MnCoPd3Fe3 [P-4m2] / GGA-PBEsol / magnetic moment: 1.83 μB/atom
Pb2FeTaO6 [Fm-3m], +3% axial strain along [111] at fixed cross-section / r²SCAN (remark: not the ground state) / magnetic moment: 0.50 μB/atom
Ca7NiPt2O12 [R32] / r²SCAN / magnetic moment: 0.09 μB/atom
L10 NiFe / GGA-PBEsol / magnetic moment: 1.64 μB/atom [expt.: Fe0.5Ni0.5 (alloy, Fm-3m): saturation moment per atom 1.69 μB (experimental value quoted from Swartzendruber et al.)]